Computed values

Q: What does HSE06 hybrid DFT give for tetragonal Ca3PtO4 in I4/mmm (remark: without LO-TO splitting)?
A: The highest zone-center phonon frequency is 746 cm-1.

Q: What does DFT (PBEsol) give for tetragonal Hf3Zn2In in P4/mmm (uniaxial strain ε = +0.5% along [001])?
A: The density of states within about 0.2 eV of the Fermi level is 0.731 states/eV per atom, the energy relative to the unstrained cell is 0.072 meV/atom and the uniaxial stress, positive in tension is 0.524 GPa.

Task: estimate the DFT (PBEsol) result for tetragonal HfCd in P4/nmm (remark: without LO-TO splitting).
Answer: highest zone-center phonon frequency 150 cm-1

Task: estimate the G0W0+BSE result for ilmenite-type ZnGeO3.
Answer: refractive index at 589 nm with excitons 1.941

Task: estimate the r2SCAN meta-GGA result for hexagonal LiLuAg in P-62m.
Answer: density 7.670 g/cm³, mean distance to the nearest neighbour 2.830 Å, lattice constant a 7.205 Å, lattice constant c 4.187 Å and mean distance from Ag to its 3 nearest neighbours 2.774 Å

Task: estimate the PET-OMat-S (machine-learned potential) result for MnAlIn in Imma (remark: not the ground state).
Answer: bulk modulus 95 GPa

Task: estimate the Stillinger-Weber (force field) result for monoclinic Hg3Zn3Se4Te2 in Cm (at a pressure of 0.5 GPa) (remark: without LO-TO splitting).
Answer: highest zone-center phonon frequency 303 cm-1

Task: estimate the HSE06 hybrid DFT result for tetragonal Co2B in I4/mcm.
Answer: volume 8.7 Å³/atom
In the lab, it shows a volume of 8.85 Å³/atom (diffraction).

Q: What does BEEF-vdW give for monoclinic GaBrI2 in Cm?
A: The volume is 44.4 Å³/atom.

Task: estimate the HISS result for tetragonal Ti4Ni4In2BiSb in I-4 (remark: doubtful).
Answer: mean electron effective mass 0.48 m_e

Task: estimate the r2SCAN meta-GGA result for tetragonal Sc4SbS4 in I4/m.
Answer: density of states within about 0.2 eV of the Fermi level 0.298 states/eV per atom

Q: What does HSE12s give for tetragonal La2NiP2 in I4/mmm (under biaxial strain of +3% in the (100) plane)?
A: The lowest optical phonon at the zone centre (negative if imaginary) is 67.31 cm⁻¹.

Q: What does vdW-DF2 give for Mg2Cd3SSe4 in R3m (-1.5% biaxial strain in the (0001) plane)?
A: The calculated smallest direct gap is 0.626 eV.

Task: estimate the r2SCAN meta-GGA result for orthorhombic SnGe5 in Imm2 (under biaxial strain of +4.5% in the (010) plane).
Answer: lowest optical phonon at the zone centre (negative if imaginary) 68.44 cm⁻¹

Task: estimate the DFT (PBEsol) result for rhombohedral Sn2AsS in R-3m (uniaxial strain ε = -3.6% along [11-20]).
Answer: volume 23.1 Å³/atom

Q: What does ωB97X give for monoclinic PbNb2O6 in C2/m (under biaxial strain of -1.5% in the (001) plane)?
A: The calculated smallest direct gap is 9.114 eV.

Task: estimate the r2SCAN meta-GGA result for rhombohedral La2InFeO6 in R-3 (remark: not the ground state).
Answer: density 6.890 g/cm³, mean distance to the nearest neighbour 2.100 Å, lattice constant a 5.759 Å, lattice constant c 13.71 Å and mean distance from the In site to its 6 nearest neighbours 2.145 Å

Task: estimate the HSE06 hybrid DFT result for orthorhombic Al2STe2 in Imm2.
Answer: formation energy -0.74 eV/atom

Task: estimate the DFT (PBEsol) result for GaAl4P2N3 in C2.
Answer: mean electron effective mass 0.32 m_e

Task: estimate the SCAN+rVV10 result for orthorhombic CsSnBr3 in Pnma.
Answer: formation energy -1.51 eV/atom

Task: estimate the rVV10 result for InGeTe3 in P-31m.
Answer: shear modulus (Hill average) 14.60 GPa, Young's modulus (Hill average) 38.06 GPa, elastic constant C11 61.62 GPa, elastic constant C12 26.01 GPa and elastic constant C13 21.96 GPa

Q: What does HSE06 hybrid DFT give for Heusler NbRu2Al ([111] axis strained by +1.5%, remaining dimensions unchanged) (remark: doubtful)?
A: The calculated smallest direct gap is 0.549 eV.

Task: estimate the r2SCAN meta-GGA result for YSc2In2N5 in Imm2.
Answer: lowest optical phonon at the zone centre (negative if imaginary) 103.1 cm⁻¹, mean lattice thermal conductivity at 300 K 8.131 W/(m K) and mean lattice thermal conductivity at 300 K with a single isotope of each element 8.134 W/(m K)

Q: What does r2SCAN meta-GGA give for rhombohedral Mg3Al2O6 in R3m?
A: The lowest optical phonon at the zone centre (negative if imaginary) is 85.38 cm⁻¹, the mean electronic relative permittivity is 2.944, the long-wavelength refractive index (mean over directions) is 1.716 and the birefringence (extraordinary less ordinary index) is -0.022.

Q: What does evGW@r2SCAN give for monoclinic AgHg2ScSe3S in Cm (fixed AgHg2GaSe3S cell)?
A: The calculated band gap is 1.84 eV.

Task: estimate the r2SCAN meta-GGA result for rhombohedral Mg6ZnO7 in R-3m.
Answer: mean electron effective mass 0.49 m_e

Q: What does DFT (PBEsol) give for tetragonal Ga2AlP2As in I-4m2?
A: The hole mass (harmonic mean over directions) is 0.216 m_e, the shear modulus (Hill average) is 47.14 GPa, the Young's modulus (Hill average) is 118.3 GPa, the elastic constant C11 is 153.0 GPa and the elastic constant C12 is 30.83 GPa.

Q: What does HSE06 hybrid DFT give for rhombohedral AlZn3 in R-3m (remark: doubtful: it relaxed to a cell whose proportions differ from the given one's by over 8%; without LO-TO splitting)?
A: The highest zone-center phonon frequency is 284 cm-1.

Q: What does HSE06 hybrid DFT give for tetragonal Nb3Mo2 in I4/mmm?
A: The density of states within about 0.2 eV of the Fermi level is 0.625 states/eV per atom.

Task: estimate the r2SCAN meta-GGA result for orthorhombic Mg3V2O8 in Cmce (uniaxial strain ε = +3.6% along [001]) (remark: without LO-TO splitting).
Answer: highest zone-center phonon frequency 923 cm-1

Q: What does r2SCAN meta-GGA give for trigonal Rh3Hg2Sb in P-3m1?
A: The formation energy is -0.07 eV/atom.

Task: estimate the MACE-MPA-0 (machine-learned potential) result for orthorhombic W6B3C in Amm2 (remark: without LO-TO splitting).
Answer: highest zone-center phonon frequency 542 cm-1